We ran DFT-HSE06 on NbV3Ni2 (space group Fmm2) (on the lattice of Ta3NbNi2) and found that its calculated band gap is 0.00 eV.
Experimentally, unstrained HfN (Fm-3m) has a volume of 11.53 Å³/atom (diffraction). We ran DFT-r2SCAN on rock salt hafnium(III) nitride (under biaxial strain of +1% in the (111) plane) and found that its atomic volume is 11.7 Å³/atom.